Computed values

| Compound | Space group | Case | Functional | Remark | Calculated E$_g$ [eV] | lab value |
|---|---|---|---|---|---|---|
| rhombohedral VWS3Se | R3m | - | PBEsol+DMFT | - | 0.00 | - |
| C$_6$H$_6$BIO$_2$ | No. 2 | external pressure of 1 GPa | DD-r²SCANH | - | 5.60 | - |
| Ba$_4$BiO$_6$ | No. 167 | ε$_{biax}$ = +1.2% in the (10$\bar{1}$0) plane | BLYP | - | 0.00 | - |
| HfPd$_8$ | No. 139 | uniaxial [001] strain of +3% | AM05 | - | 0.00 | - |
| C$_2$H$_5$N$_3$O$_3$ | No. 9 | external pressure of 3 GPa | HISS | - | 5.23 | - |
| Rb2O8IBr | I-4m2 | at 10 GPa | HSE | - | 4.75 | - |
| WSe$_2$ | No. 187 | sheared by +5.4% between the [11$\bar{2}$0] and [1$\bar{1}$00] axes | GFN1-xTB (tight binding) | - | 1.43 | unstrained WSe2 (2H, P63/mmc): band gap = 1.2 eV |
| ZrIr$_2$Si | No. 63 | - | vdW-DF2 | - | 0.00 | - |
| TiSn$_3$SSe$_7$ | No. 156 | ε$_{biax}$ = -1.5% in the (0001) plane | vdW-DF-cx | - | 0.00 | - |
| Pt$_5$Ni$_4$Cu | No. 123 | - | r²SCAN+rVV10 | - | 0.00 | - |
| CsRbMg2Bi2 | P4mm | - | mBEEF | - | 0.85 | - |
| ThRhAs | No. 111 | - | HSE | - | 0.00 | - |
| MoRh$_2$Pt | No. 25 | uniaxial [010] strain of +2.25% | r²SCAN | - | 0.00 | - |
| Mn$_2$IrRh$_2$PtAl$_2$ | No. 115 | ordered, space group P$\bar{4}$m2, 100% unlike pairs | HSEsol | - | 0.00 | - |
| C$_{26}$H$_{18}$Se$_2$ | No. 2 | external pressure of 2 GPa | MGGAC | - | 2.15 | - |
| C$_7$H$_3$F$_2$N | No. 11 | external pressure of 3 GPa | optB88-vdW | - | 3.18 | - |
| TiTaO$_4$ | No. 119 | - | TPSS | - | 0.00 | - |
| C22H14N2 | P21/c | at 3 GPa | HSE06+D3(BJ) | - | 2.65 | - |
| SrPdS$_2$O | No. 63 | - | HSE | - | 0.00 | - |
| ZnTiF6 | Fm-3m | at 4 GPa | evGW0@r²SCAN | doubtful: the step to a band edge, which was taken from another method's bands, may not hold here | 10.12 | - |
| Cd$_2$NF | No. 227 | - | HSE | - | 0.00 | Cd2NF (alloy, Fm-3m): optical gap = 2.48 eV (298 K, UV-vis diffuse reflectance) |
| SnPb$_7$Se$_4$Te$_4$ | No. 6 | - | HSE | - | 0.73 | - |
| Pb3Cd2S2Te3 | Cm | on the lattice of Pb3Zn2S2Te3 | TM | - | 0.23 | - |
| C$_4$H$_{10}$N$_2$S$_4$ | No. 14 | - | MN15-L | - | 0.74 | - |
| MnAs2Se2 | P-3m1 | - | rMS-RPBEl | - | 0.00 | - |
| TiTaRuCo$_3$ | No. 160 | - | GGA-PBEsol | - | 0.00 | - |
| PdGa2F8 | C2/m | at 2 GPa | HSE | - | 2.78 | - |
| Co$_2$Au$_2$InSb | No. 187 | - | AM05 | - | 0.00 | - |
| GeAsSe | Pnna | - | TPSSh | - | 2.23 | - |
| Ba2Pt2Pd2Sb3 | I-4m2 | - | LDA | - | 0.00 | - |
| Ba$_3$BiO | No. 221 | ε$_{biax}$ = -1% in the (111) plane | SCAN | - | 0.00 | - |
| antifluorite Rb$_2$O | - | external pressure of 2 GPa | HSE | - | 2.89 | - |